Computed values

Compound & Space group & Case & Method & Remark & Volume [Å³/atom] & expt. \\
\hline
3R-WS$_{2}$ & R3m & - & GFN1-xTB (tight binding) & doubtful: it relaxed to a cell whose proportions differ from the given one's by over 8% & 16.9 & volume 17.74 Å³/atom (diffraction) \\
CdZn$_{2}$O$_{3}$ & P3m1 & +0.75% isotropic strain within the (10$\bar{1}$0) plane & BEEF-vdW & - & 14.1 & - \\
GeSn$_{3}$TeSe$_{3}$ & Imma & Imma-type order, 42% pairs of dissimilar atoms & r2SCAN meta-GGA & - & 27.4 & - \\
W2Ir3Co3 & P-6m2 & -1.5% biaxial strain in the (11-20) plane & PET-OMat-S (machine-learned potential) & - & 13.1 & - \\
Mo$_{3}$Te$_{4}$ & R$\bar{3}$ & - & r2SCAN0 & - & 25.9 & volume 24.94 Å³/atom (293 K, diffraction) \\
WRuCu & I4mm & - & MACE-MPA-0 (machine-learned potential) & - & 13.7 & - \\
ordered FeTe$_{0.5}$Se$_{0.5}$S & No. 6 & +3% isotropic strain within the (100) plane & DFT (PBEsol) & - & 16.5 & - \\
Ti$_{3}$MoCu$_{3}$ & R3m & - & MACE-MPA-0 (machine-learned potential) & - & 14.8 & - \\
NbRu3O8 & C2/m & at 5 GPa & DFT-LDA & - & 10.3 & - \\
MnCoN2 & I-42d & - & r2SCAN meta-GGA & - & 9.4 & - \\
BaPdF$_{5}$ & Immm & -0.5% isotropic strain within the (001) plane & MACE-MPA-0 (machine-learned potential) & - & 19.7 & - \\
Ba3Au4In2 & C2/m & - & r2SCAN meta-GGA & - & 29.5 & - \\
C$_{5}$H$_{3}$Cl$_{2}$N & Fmm2 & - & r2SCAN+rVV10 & - & 13.3 & - \\
Hf$_{3}$ZrBi$_{2}$As$_{2}$ & P3m1 & - & HSEsol & - & 21.9 & - \\
Y$_{2}$Ru$_{2}$O$_{7}$ pyrochlore & - & -3% isotropic strain within the (001) plane & r2SCAN meta-GGA & - & 11.5 & - \\
Nb$_{2}$TiSiC$_{4}$ & P3m1 & - & HSEsol+SOC & - & 12.6 & - \\
zircon-type LuVO$_{4}$ & - & - & r2SCAN meta-GGA & - & 12.8 & volume 12.80 Å³/atom (298 K, diffraction) \\
TiCu3 & Pmmn & - & BEEF-vdW & - & 13.3 & - \\
SrPtS$_{2}$O & Cmcm & - & DFT (PBEsol) & - & 19.1 & - \\
Hf4CoNi3Ge4 & I-42m & - & DFT (PBEsol) & - & 15.0 & - \\
ScPtCuGa & F$\bar{4}$3m & - & r2SCAN+SOC & - & 15.3 & - \\
rock-salt InSb & Fm$\bar{3}$m & pressurized to 1 GPa & DFT (PBEsol) & - & 27.1 & InSb (F-43m) at ambient pressure: volume 34.12 Å³/atom (diffraction) \\
LaTaO$_{4}$ & Pbca & - & DFT (PBEsol) & - & 13.6 & volume 13.66 Å³/atom (diffraction) \\
BeSe$_{2}$ & Pnnm & pressurized to 2 GPa & DFT (PBEsol) & - & 16.7 & - \\